Simulation summary

## V2MnRu2Ir [I4/mmm]
PET-OMat-S (machine-learned potential) results
remark: not the ground state
bulk elastic modulus: 210 GPa

## Mg3Ni2Pd4Sb3 [Imm2]
PBEsol results
bulk elastic modulus: 121 GPa

## Ti2AgAl3 [R-3m]
PBEsol results
bulk elastic modulus: 122 GPa

## Y2Ru2Ga [Immm]
PBEsol results
bulk elastic modulus: 120 GPa

## B4Al2PSb5 [P3m1]
PBEsol results
bulk elastic modulus: 87 GPa

## Mg3BeSe4 [P-43m]
LDA results
bulk elastic modulus: 58 GPa

## ordered Cs0.8K0.2H [R-3m]
PET-OMAD-S (machine-learned potential) results
bulk elastic modulus: 10 GPa

## Al4N3P [Cm]
PBEsol results
bulk elastic modulus: 153 GPa

## InAl3P2Sb2 [P-4m2]
LDA results
bulk elastic modulus: 66 GPa

## Cs2KRbAu2P2 [Pm]
PBEsol results
bulk elastic modulus: 21 GPa

## MgScPtAu [F-43m]
PET-OMAD-S (machine-learned potential) results
bulk elastic modulus: 116 GPa

## PdPtAl4 [P4/mmm]
r2SCAN results
bulk elastic modulus: 132 GPa

## Zr4AuAg [P4/mmm]
MACE-MPA-0 (machine-learned potential) results
bulk elastic modulus: 112 GPa

## Mg5Pd [P4/mmm]
HSE06 results
bulk elastic modulus: 44 GPa

## Zr4PdLi [P4/mmm]
PET-OMat-S (machine-learned potential) results
bulk elastic modulus: 64 GPa

## BaYZn4 [Immm]
PBEsol results
bulk elastic modulus: 50 GPa

## Mg4P2O [I4/mmm]
LDA results
bulk elastic modulus: 93 GPa

## sphalerite-type CdSe
PBEsol results
bulk elastic modulus: 52 GPa
measured: CdSe (wurtzite, P63mc): bulk modulus = 53 GPa

## SnPb3SSe3 [Pmm2]
PET-OMat-S (machine-learned potential) results
bulk elastic modulus: 41 GPa

## ordered Mg0.25Cd0.75Se [P-43m]
PET-OMAD-S (machine-learned potential) results
bulk elastic modulus: 49 GPa

## TaOs2In [Fm-3m]
PBEsol results
bulk elastic modulus: 270 GPa

## LiCu3TiTe4 [P-43m]
PBEsol results
bulk elastic modulus: 44 GPa

## MgSiPAs [Cc]
MACE-MPA-0+D3(BJ) (machine-learned potential) results
bulk elastic modulus: 79 GPa

## Rh3Ni2 [C2/m]
PBEsol results
bulk elastic modulus: 270 GPa